Within PBEsol, TlNiRhCd in No. 216 is found to have a computed bandgap energy of 0.00 eV. Au3O2 in No. 166 was studied in SCAN+rVV10, where its computed bandgap energy equals 0.00 eV. Hg2AuBSe2S2 in No. 31 was studied in r2SCANh, where its computed bandgap energy equals 1.30 eV. Within HSE06, AlZrCN in R3m is found to have a computed bandgap energy of 0.46 eV. AlCsC2O6 in No. 148 was studied in LDA, where its computed bandgap energy equals 4.29 eV. Al3Ga2P2As3 in No. 160 (at the lattice parameters of In2Al3P2As3) was studied in LDA, where its computed bandgap energy equals 0.87 eV. IrSi2 in Pnnm was studied in HSE12s, where its computed bandgap energy equals 0.00 eV. tetragonal CHN (under 3 GPa) was studied in HSE06+D3, where its computed bandgap energy equals 7.89 eV. Within HSE06, Ca2GeS3 in No. 164 (at the lattice parameters of Ca2SnS3) is found to have a computed bandgap energy of 2.61 eV. LiLuTe2 in R-3m was studied in r²SCAN, where its computed bandgap energy equals 1.41 eV. ZrTa3C4 in Cmmm was studied in optB88-vdW, where its computed bandgap energy equals 0.00 eV. Within HSE06, GaBa3O4F in No. 140 is found to have a computed bandgap energy of 5.68 eV. Cs2K2SSe in R3m was studied in HSE06, where its computed bandgap energy equals 2.75 eV. Within TASK, GeSi2 in No. 74 (uniaxially strained by +1% along [010], zero transverse strain) is found to have a computed bandgap energy of 0.89 eV. MoWTaTi in No. 47 was studied in LDA, where its computed bandgap energy equals 0.00 eV. TeO2 in Fdd2 (+1% uniaxial strain along [010]) was studied in HSEsol, where its computed bandgap energy equals 4.37 eV. When unstrained TeO2 (amorphous) is measured, the optical gap is 3.44 eV. GaTiSi in No. 63 (under biaxial strain of +2.4% in the (001) plane) was studied in HISS, where its computed bandgap energy equals 0.00 eV. Within HSE06, Ba4PoTe3 in No. 221 (under biaxial strain of +2.4% in the (001) plane) is found to have a computed bandgap energy of 2.29 eV. Zn3MgTe4 in No. 156 was studied in evGW0@r2SCAN, where its computed bandgap energy equals 2.67 eV. Experiment gives Zn3MgTe4 (alloy, F-43m) a band gap of 2.4 eV (UV-vis-NIR transmittance). ilmenite-type MgGeO3 was studied in HISS, where its computed bandgap energy equals 7.17 eV. Measurements on MgGeO3 (Pbca) find an optical gap of 5.68 eV (polycrystal, 295 K, diffuse reflectance). Within TPSSh, ZrSi2C3 in No. 25 is found to have a computed bandgap energy of 0.63 eV. Within HSE06, InK4I3Br2 in No. 12 (+1% [010] uniaxial strain) is found to have a computed bandgap energy of 3.41 eV. Al3CuP2S2 in No. 115 was studied in LDA, where its computed bandgap energy equals 1.22 eV. Within HSE06, Zr2SSeTe2 in R3m is found to have a computed bandgap energy of 0.85 eV.